Computed values

PET-MAD-S 1.6 (machine-learned potential) predicts that rhombohedral Pt3Te2Se (R32) has a volume of 21 Å³/atom.

r²SCAN predicts that the Fe_Co defect in tetragonal NbCoAl5 (P4/mmm) (1 in 4) has a density of states within about 0.4 eV of the Fermi level of 0.445 states/eV per atom.

r²SCAN predicts that the Nb_Ta⁰ defect in orthorhombic ordered Ta0.5Nb0.5W3 (Cmmm) (32-atom cell) has a mean outward shift of the defect site's first shell of neighbours of -0.002 Å and a largest shift of a host atom of 0.006 Å.

r²SCAN predicts that the Cd_Zn defect in monoclinic Ba2ZnO2Cl2 (C2/m) (1 in 6) has a substitution energy of 0.7 eV.

r²SCAN predicts that trigonal MgIn6Sn2 (P-3m1) has a calculated band gap of 0.0 eV.

HSE gives the Sn_Pb defect in hexagonal La5Pb3Sb (P63/mcm) (16.7% Sn) a density of states within about 0.4 eV of the Fermi level of 0.494 states/eV per atom.

rev-vdW-DF2 gives HfTiMoNi (P4mm) a density of states within about 0.2 eV of the Fermi level of 0.875 states/eV per atom and a mean Fermi velocity of 3.232 10⁵ m/s.

DFT-LDA gives a sheet of monoclinic CuF3 (C2/m) (2 layers) a magnetic moment of 0.5 μB/atom.

DFT-LDA gives the (100) tetragonal Hf2PdGe2 surface (P4/mbm) (9.8 Å film) a density of states within about 0.2 eV of the Fermi level of 0.629 states/eV per atom.

HSE predicts that the Ca_Ba defect in cubic Ba4O3 (P-43m) (1 in 16) has a substitution energy of -0.2 eV.

vdW-DF3-opt2 gives the (100) surface of MgAg2GeS4 (I-4) (5.6 Å film) (remark: doubtful: it includes the strain energy of another functional's geometry) a surface energy of 0.5 J/m2.

GGA-PBEsol gives the V_Sc⁰ defect (next to 1 S and 5 Se) in monoclinic ordered Sc2S0.5Se2.5 (C2/m) (30-atom cell) a density of states within about 0.4 eV of the Fermi level of 0.155 states/eV per atom.

r²SCAN predicts that the (11-20) surface of NiAl5 (P-3m1) (7.0 Å film) has a mean distance to the nearest neighbour of 2.571 Å, a distance between the film's outermost nuclei of 5.625 Å and a shortest distance between two atoms of 2.323 Å.

HSE predicts that the Ga_i⁰ defect in orthorhombic ordered In0.5Ga0.25Al0.25P (Amm2) (32-atom cell, from the pure elements) (remark: doubtful: it includes the strain energy of another functional's geometry) has a formation energy of 3.9 eV.

HSE gives the Ta_Sc defect (next to 3 C) in rhombohedral Sc8C3O (R-3m) (1 in 16) a density of states within about 0.4 eV of the Fermi level of 0.448 states/eV per atom.

r²SCAN predicts that Ni substituting for Zn in chalcopyrite ZnSiAs2 (I-42d) (1 in 8) (remark: doubtful: the moment doesn't fit the electron count, so bands are partly filled on this k-mesh) has a net spin moment of the cell of 1.767 μB and a largest spin moment on one atom of 0.948 μB.

r2SCAN+SOC predicts that the (11-20) surface of CuIrS2 (R-3m) (10.7 Å film) has an ionization potential of 5.3 eV.

HSE predicts that a neutral Zr vacancy (15-fold site) in MgZr3N (Cmcm) (30-atom cell) has a density of states within about 0.4 eV of the Fermi level of 0.489 states/eV per atom.

HSE predicts that LaLuO3 (R-3) has a calculated band gap of 5.5 eV. In the lab, LaLuO3 (Pnma) shows an optical gap of 5.6 eV (at an unstated temperature, on a single crystal).

GGA-PBEsol gives a (100) film of ordered Hf0.5Zr0.5TaSi (about 8 Å thick, with Ti for the outermost Ta) a mean distance to the nearest neighbour of 2.679 Å, a height between the outermost atoms of 6.101 Å and a distance from a replaced site to the nearest atom of the rest of the film of 2.715 Å.

GGA-PBEsol predicts that the (10-10) hexagonal Ca3PdIn3Sn2 surface (P-62m) (13.1 Å film) (remark: doubtful) has a density of states within about 0.2 eV of the Fermi level of 0.512 states/eV per atom.

SevenNet-0 (machine-learned potential) gives trigonal ordered ZnSn0.5Ge0.5WO6 (P-3) a transverse speed of sound in a polycrystal of 3.086 km/s and an elastic Debye temperature of 461.4 K.

GGA-PBEsol predicts that orthorhombic In7NP3As3 (Imm2) has a lattice constant a of 4.143 Å, a lattice constant b of 4.145 Å and a lattice constant c of 40.43 Å.

BEEF-vdW gives the (101) tetragonal Mg3PtAu2 surface (P4/mmm) (6.0 Å film) a density of states within about 0.2 eV of the Fermi level of 0.367 states/eV per atom.